Calculated properties

magnesium manganese molybdenum nitride (MgMnMo₂N₄) [P-3m1] by SevenNet-l3i5 (machine-learned potential) => volume per atom 9.8 A^3/atom
lutetium indium oxide (LuInO₃) [R-3], (10-11) surface plane, 9.2-Å-thick slab by r2SCAN => electron affinity 3.09 eV
intermetallic NiCuAl [P3m1], Ge replacing Al, 25% Ge-doped by PBEsol => unit-cell edge length a 2.656 Å, c 5.974 Å, ⟨d_NN⟩ (dopant site, 12-fold coordination) 2.592 Å, ΔV_atom/V_atom 0.440 %
α-mercury(I) molybdate by rev-vdW-DF2 => calculated direct band gap 1.707 eV
VS2 [R-3m], sheet, 3 layers by PBE+D3(BJ) => mean nearest-neighbour distance 2.332 Å, vertical distance between the top and bottom atoms 14.64 Å, average layer spacing d_avg 5.837 Å
copper tin oxide (CuSnO₂) [P4mm], isolated sheet, 1 monolayer by RPBE+D3 (remark: doubtful) => vacuum work function 4.94 eV
Nb2C, (10-10) film, about 8 Å thick, with Ta for the outermost Nb by PBEsol => near-Fermi-level density of states (DOS, window half-width ≈ 0.2 eV) 0.940 states/eV per atom
bismuth silicide (Bi₅Si₃) [Pm-3m] by PBEsol => formation energy from the elements 0.39 eV atom⁻¹
intermetallic ZrRu₂ [P6₃/mmc], neutral Zr vacancy defect, 36 atoms per supercell by PBEsol => near-Fermi-level density of states (DOS, window half-width ≈ 0.4 eV) 1.046 states/eV per atom
In₂GaAs₂Sb(100) surface [Imm2], 4.3-Å-thick slab by HSE03 => electron affinity 3.42 eV
InAlAsP [P3m1], neutral native P interstitial, 36 atoms per supercell, pure elements as reference by r2SCAN => formation enthalpy 2.80 eV
W3MoSi8 [Cmmm], (010) surface, 7.8 Å film by PBEsol => near-Fermi-level density of states (DOS, window half-width ≈ 0.2 eV) 0.658 states/eV per atom
NbSiC2 [P63mc], Ta substituting for Nb, 1 in 8 by PET-OMat-S (machine-learned potential) => substitution energy -0.23 eV
WHfSTe3, sheet by PBEsol (remark: doubtful) => vacuum work function 4.94 eV
Ta2O5 [Pmmn], (010) surface, 6.6 Å film by PBE => mean nearest-neighbour distance 1.937 Å, film thickness measured between the outermost atomic centers 4.571 Å, shortest nearest-neighbor distance 1.891 Å
In₃Al₃P₂Sb₄ [P3m1], neutral Al-on-In antisite (site 1 of 3), 36 atoms per supercell, pure elements as reference by PET-OMAD-S (machine-learned potential) => formation enthalpy -0.23 eV
magnesium zinc oxide (MgZnO₂) [Pmma], In replacing Zn, 1 out of 8 by PBE+D3(BJ) => calculated largest E_g near the Fermi energy 1.266 eV, calculated E_gap (HOMO-LUMO) 0.000 eV; vs experimental value: Mg0.5Zn0.5O (alloy): band gap = 4.5 eV (film, metastable solid solution)
LaRu2P2 [I4/mmm], (101) surface, 11.3 Å film by r2SCAN (remark: doubtful: it includes the strain energy of another functional's geometry) => γ_surf 1.56 J/m²
intermetallic AuZnGa(10-10) surface [P-62m], 18.8-Å-thick slab by PBEsol => near-Fermi-level density of states (DOS, window half-width ≈ 0.2 eV) 0.344 states/eV per atom
InAl2N3 [P3m1] by PBE => calculated direct band gap 1.092 eV
gamma-MoC [P-6m2], (11-20) surface, 10.1 Å film by PET-OMat-S (machine-learned potential) => γ_surf 3.46 J/m²
Sb₂Se₃ (antimony(III) selenide) [Pnma] by HSE06@PBE => calculated direct band gap 1.245 eV; vs experimental value: smallest direct gap = 1.17 eV (orthorhombic, 298 K)
intermetallic Ca₂Bi [I4/mmm] by PBE => volume per atom 33.5 A^3/atom; vs experimental value: volume = 30.71 Å³/atom (diffraction)
intermetallic AuBi₂, thin (111)-oriented layer, ~8 Å thick, outermost Bi replaced by Sb by PBE => mean nearest-neighbour distance 3.011 Å, vertical distance between the top and bottom atoms 5.736 Å, nearest-neighbour distance from a substitution site to the rest of the slab 2.990 Å